{"formula": "Al2CaF2O8Sr5", "sg": "Fmm2, #42", "xc": "r2SCAN", "volume [Å³ per atom]": 14}
{"formula": "LiGaH4", "sg": "P3121", "xc": "r2SCAN", "density [g/cm³]": 1.77, "energy above competing phases [meV/atom]": 17, "cohesive energy [eV/atom]": 2.44}
{"formula": "SrZrO3 (strontium zirconate)", "sg": "P4/mbm, #127", "xc": "r2SCAN", "energy of formation [eV per atom]": -3.6, "measured": "SrZrO3 (Pnma): formation enthalpy = -1767.3 kJ/mol (298 K)"}
{"formula": "Ir4V", "sg": "I4/m, #87", "xc": "PBE", "bulk modulus [GPa]": 323}
{"formula": "CoPa2O6", "sg": "P-3m1", "xc": "r²SCAN+U", "largest atomic moment [μB]": 2.66, "magnetisation [T]": 0.00, "lead of parallel spins over the best other order [meV per magnetic atom]": -1}
{"formula": "SnSr2", "sg": "Pnma, #62", "xc": "PBE", "volume [Å³ per atom]": 39, "measured": "volume = 37.95 Å³/atom (diffraction)"}
{"formula": "BaB2O4 (BBO)", "sg": "C2/c, #15", "xc": "r2SCAN", "net moment [μB per atom]": 0.0}
{"formula": "F4PdSr", "sg": "P4_2/mmc, #131", "xc": "HSE06", "computed least direct gap [eV]": 2.53}
{"formula": "tetragonal BaCu2S2", "xc": "r2SCAN", "volume [Å³ per atom]": 19, "measured": "BaCu2S2 (Pnma): volume = 19.51 Å³/atom (diffraction)"}
{"formula": "CuLuRaSe3", "sg": "Cmcm, #63", "xc": "HSE06", "band gap by HSE06 [eV]": 1.84}
{"formula": "B2MoO6Y", "sg": "R-3, #148", "xc": "r²SCAN+U", "net moment per magnetic atom with spins free to turn [μB]": 0.00}
{"formula": "ScAlGe", "sg": "Cmcm", "xc": "r2SCAN", "volume [Å³ per atom]": 18}